Formula, Symmetry, Case, Theory, Remark, Result, experiment
BeZnTe2, P-4m2, -1.6% strain applied along the [110] axis, PET-OMat-S (machine-learned potential), -, mean κ_lat (T = 300 K) 17.51 W/(m K); lattice thermal conductivity perpendicular to the c axis at 300 K 18.64 W/(m K); lattice thermal conductivity parallel to c (300 K) 15.23 W/(m K); mean κ_lat of the monoisotopic crystal at T = 300 K 19.00 W/(m K), -
spinel Sn3N4, Fd-3m, -, GW (G0W0 from r²SCAN), -, calculated lowest direct bandgap 1.487 eV, "band gap = 1.55 eV (γ, spinel)"
NaCl-type GaTe, -, biaxially strained by +0.75% in the (001) plane, optB88-vdW, -, average volume per atom 26.4 Å3/atom, unstrained GaTe (C2/m): volume = 29.94 Å³/atom (diffraction)
Ge6S2Se3Te, P2/m, -, MACE-MPA-0 (machine-learned potential), -, G_VRH 32.22 GPa; E_VRH 82.25 GPa; Poisson's ratio (Hill) 0.276; longitudinal wave speed cL in a polycrystal 4.431 km s⁻¹; polycrystalline shear wave velocity 2.463 km s⁻¹; Debye temperature from elastic constants 289.2 K, -
pyrite-type GeN2, Pa-3, +1.5% biaxial strain in the (001) plane, r2SCAN, -, E_strained − E_unstrained 7.036 meV atom⁻¹; mean in-plane stress (negative in compression) 8.473 GPa, -
ZrNb2C2, R-3m, -, r2SCAN, -, phonon-limited in-plane resistivity ρab at 300 K 16.87 μΩ·cm; phonon-limited resistivity along the c axis at 300 K 20.93 μΩ·cm; total EPC strength λ 0.242; electron mean free path at 300 K 13.06 nm, -
Ca4P2O, I4/mmm, -, DD-RSH-CAM, -, calculated lowest direct bandgap 2.548 eV, -
Mg4Pt2SnGe, P-6m2, -, optB88-vdW, -, DOS near EF (about ±0.2 eV) 0.208 states/eV per atom, -
KNaNb2O6, R3m, -, SevenNet-l3i5 (machine-learned potential), -, G_VRH 21.99 GPa; E_VRH 62.10 GPa; c11 201.2 GPa; c12 92.64 GPa; c13 71.33 GPa; c33 188.1 GPa, "K0.5Na0.5NbO3 (alloy, Amm2): Young's modulus = 102 GPa (298 K, poled ceramic, constant field); KNaNb2O6 (alloy, Amm2): shear modulus = 54.6 GPa (ultrasonic interferometry at 2.7-10.8 GPa)"
Zr2Si2SeS, P4mm, -, r2SCAN, -, Debye temperature from elastic constants 463.1 K, -
Mo2Ge3, I4/mmm, -, PBEsol, -, heat of formation -0.10 eV atom⁻¹, -
Ga2SSe2, Imm2, biaxially strained by -1% in the (001) plane, M06, -, calculated band gap Eg 3.06 eV, -
RbKSe, Pnma, -, mBEEF, -, heat of formation -1.24 eV atom⁻¹, -
Au5Li, P4/mmm, -, PBEsol, -, wavenumber of the lowest-lying optical phonon at the Brillouin zone centre (negative if imaginary) 37.46 1/cm, -
TiAuIn, P63/mmc, -, PBEsol+SOC, -, DOS near EF (about ±0.2 eV) 0.966 states/eV per atom, -
MgScHf, P3m1, -, PBEsol, -, heat of formation 0.03 eV atom⁻¹, -
Ta5Rh, P4/mmm, -, HSE06, without LO-TO splitting, highest Γ-point phonon frequency 193 1/cm, -
VPt2Se4Te2, C2/m, -, HSE06, -, DOS near EF (about ±0.2 eV) 0.201 states/eV per atom; DOS spin polarization near EF 12.17 %; maximum site-projected spin moment 1.882 μB, -
Sr2SH2, P-3m1, lattice fixed to that of Ba2SH2, r2SCAN, -, calculated lowest direct bandgap 3.543 eV, -
Al2PSb, P3m1, -1.5% strain applied along the [11-20] axis, GLLB-SC, -, calculated band gap Eg 1.02 eV, -
Sc2MoAlGa2, C2/m, -, r2SCAN, -, average nearest-neighbor distance around Al (CN = 6) 2.650 Å; average nearest-neighbor distance around Ga (CN = 6) 2.656 Å, -
CdS, R3m, -, r2SCAN, -, average volume per atom 25.4 Å3/atom, CdS (F-43m): volume = 24.81 Å³/atom (diffraction)
L12 NbRh3, -, biaxially strained by +3% in the (110) plane, HSE12, -, average volume per atom 14.8 Å3/atom, unstrained NbRh3 (Pm-3m): volume = 14.34 Å³/atom (diffraction)
HfRh2Zn, Fm-3m, -, SCAN, -, average volume per atom 15.0 Å3/atom, -